* InB3P4 (I-42m, #121): r²SCAN bulk modulus 128 GPa
* MgNi2VW2O12 (P2/c, #13): r²SCAN bulk modulus 159 GPa
* Sc2Mg2Pt3 (I4/mmm, #139): r²SCAN bulk modulus 114 GPa
* Y5MnGa3 (P63/mcm): r²SCAN bulk modulus 61 GPa
* Ti3V2Re4Pd (P4/mmm, #123): r²SCAN bulk modulus 247 GPa
* indium monoselenide (InSe) (P-3m1, #164): r²SCAN bulk modulus 19 GPa [experimental value: InSe (3-layer polytype, R3m): bulk modulus = 24 GPa (single crystal, single-crystal X-ray diffraction under pressure)]
* LiWO3 (P21/c, #14): r2SCAN+rVV10 bulk modulus 120 GPa
* Sc4CO3 (Pm-3m, #221): r²SCAN bulk modulus 189 GPa
* MnFe2Co (I4/mmm, #139): r²SCAN bulk modulus 151 GPa
* Sr3LaMnCrO8 (Amm2): r2SCAN+U bulk modulus 147 GPa
* Cs2Ba4CuZn4Ge5Si24 (I-4): r²SCAN bulk modulus 71 GPa
* BaCdO2 (P3121, #152): r2SCAN+U bulk modulus 75 GPa